Simulation summary

| formula | space group | case | theory | remark | result | experimental value |
|---|---|---|---|---|---|---|
| hexagonal ZrO | - | uniaxial strain ∥ [1-100]: +0.8% | r2SCAN meta-GGA | - | mean transverse strain -0.194 % | - |
| cubic As1 Au1 Ca1 Sr1 | F-43m | - | MACE-MPA-0 (machine-learned potential) | - | volume 26.2 Å³ per atom | - |
| rhombohedral Ag1 Ga2 La1 | R-3m | - | DFT (PBEsol) | - | volume 21.7 Å³ per atom | - |
| trigonal Cu2 La1 O4 Sc1 | P-3m1 | - | mBEEF | doubtful | hole mass (harmonic mean over directions) 1.488 m_e | - |
| tetragonal Al1 P1 | P4_2/mnm | uniaxial strain ∥ [001]: -1.5% | DFT-LDA | - | computed band gap 1.60 eV | unstrained Al1 P1 (F-43m): band gap 2.45 eV (300 K) |
| rhombohedral C1 Hf1 N1 Ta1 | R3m | - | r2SCAN meta-GGA | doubtful | resistivity from phonons at 300 K (in the basal plane) 20.85 μΩ cm | - |
| tetragonal C1 Ni1 Rh2 Zn1 | P4/mmm | - | MACE-MPA-0 (machine-learned potential) | - | shear modulus (Hill average) 75.72 GPa; Young's modulus (Hill average) 201.3 GPa; elastic constant C11 348.0 GPa; elastic constant C12 141.0 GPa; elastic constant C13 118.5 GPa; elastic constant C33 318.7 GPa | - |
| HfRuAl2 | F-43m | - | vdW-DF3-opt1 | - | formation energy -0.48 eV per atom | - |
| HgZnSe2 | P3m1 | - | r2SCAN meta-GGA | - | volume 26.0 Å³ per atom | - |
| IrPdCuGa | F-43m | -1% biaxial strain in the (001) plane | r2SCAN meta-GGA | without LO-TO splitting | highest zone-center phonon frequency 217 cm⁻¹ | - |
| tetragonal B1 F4 Ga1 | I-42m | - | DFT (PBEsol) | - | volume 14.8 Å³ per atom | - |
| trigonal Nb1 S2 Se2 Sn1 | P-3m1 | (0001) in-plane biaxial strain of -2.4% | DFT-LDA | - | volume 20.4 Å³ per atom | - |
| Li4Ba2Ca2SbAs3 | Cm | - | HSE06 hybrid DFT | - | highest zone-centre vibration of the computed cell 413.4 cm⁻¹; energy of mixing from Li2BaCaAs2 and Li2BaCaSb2 in the P-3m1 structure 11.06 meV/atom | - |
| hexagonal K1 Li1 Te1 | P-6m2 | - | DFT (PBEsol) | - | elastic constant C33 30.16 GPa; elastic constant C44 8.36 GPa; Poisson's ratio (Hill average) 0.238; longitudinal speed of sound in a polycrystal 3.394 km/s; transverse speed of sound in a polycrystal 1.991 km/s; elastic Debye temperature 209.2 K | - |
| rhombohedral Mo1 Nb3 S8 | R3m | - | rev-vdW-DF2 | doubtful: it includes the strain energy of another functional's geometry | energy of mixing from MoS2 and NbS2 in the R3m structure 4.855 meV/atom | - |
| Hf3S5Se | R3 | - | rVV10 | - | elastic constant C13 10.71 GPa; elastic constant C33 41.64 GPa; elastic constant C44 9.97 GPa; Poisson's ratio (Hill average) 0.235 | - |
| orthorhombic Au1 Co2 Fe2 Ti1 | Imm2 | (001) in-plane biaxial strain of -1% | DFT (PBEsol) | doubtful | lowest optical phonon at the zone centre (negative if imaginary) 134.0 cm⁻¹ | - |
| RuIn3 | P42/mnm | +1.6% uniaxial strain along [110] | vdW-DF | - | volume 24.9 Å³ per atom | - |
| 4H-GaSe | - | - | rVV10 | without LO-TO splitting | highest zone-center phonon frequency 288 cm⁻¹ | GaSe (ε, P-6m2): highest zone-centre phonon 308 cm⁻¹ (298 K, A1' mode, Raman) |
| orthorhombic Mo2 N6 W1 | C222 | - | r2SCAN meta-GGA | - | mean electron effective mass 0.23 electron masses | - |
| orthorhombic Ge2 P3 Pb1 W6 | Cmm2 | - | DFT (PBEsol) | - | formation energy 0.02 eV per atom | - |
| HfWCu | P4/nmm | - | r2SCAN meta-GGA | - | elastic constant C33 287.8 GPa; elastic constant C44 81.23 GPa; Poisson's ratio (Hill average) 0.297; longitudinal speed of sound in a polycrystal 4.542 km/s; transverse speed of sound in a polycrystal 2.439 km/s; elastic Debye temperature 320.4 K | - |
| wurtzite SiGe | P6_3mc | strained +1.2% in shear between [11-20] and [0001] | DFT-LDA | - | energy relative to the unstrained cell 0.435 meV/atom; shear stress 0.551 GPa | - |
| alpha-Si3N4 | P31c | (11-20) in-plane biaxial strain of +3% | HSE06 hybrid DFT | - | computed smallest direct gap 6.143 eV | unstrained Si3N4 (P31c): optical gap 5.6 eV (powder, diffuse reflectance edge) |
| trigonal In2 N1 P1 | P3m1 | (0001) in-plane biaxial strain of +1.5% | r2SCAN meta-GGA | without LO-TO splitting | highest zone-center phonon frequency 540 cm⁻¹ | - |
| trigonal Mo1 Nb2 Ru9 | P-3m1 | - | HSE06 hybrid DFT | - | volume 14.1 Å³ per atom | - |
| rhombohedral Al3 Ga2 P2 Sb3 | R3m | - | SOGGA | - | lowest optical phonon at the zone centre (negative if imaginary) 34.68 cm⁻¹ | - |
| rhombohedral As3 Ga3 In1 P1 | R3m | +3% [1-100] uniaxial strain, lateral dimensions fixed | CHGNet 0.3.0 (machine-learned potential) | - | lowest optical phonon at the zone centre (negative if imaginary) 16.43 cm⁻¹ | - |
| tetragonal As1 Ga1 In4 P4 | I-4m2 | under 1 GPa | DFT-LDA | - | computed band gap 0.33 eV | - |
| rhombohedral C1 F2 Sc2 | R-3m | - | HSE06+D3 | - | lattice constant a 3.262 Å; lattice constant c 21.59 Å; density 3.502 g/cm³; mean distance to the nearest neighbour 2.210 Å; shortest distance from C to its first shell of neighbours 2.264 Å; longest distance from C to its first shell of neighbours 2.264 Å | - |
| tetragonal K1 Li1 O4 W1 | I-4 | - | DFT-LDA | doubtful: it relaxed to a cell whose proportions differ from the given one's by over 8% | volume 15.0 Å³ per atom | - |
| cubic Ni1 Ta3 | Pm-3n | - | SevenNet-l3i5 (machine-learned potential) | - | formation energy -0.02 eV per atom | - |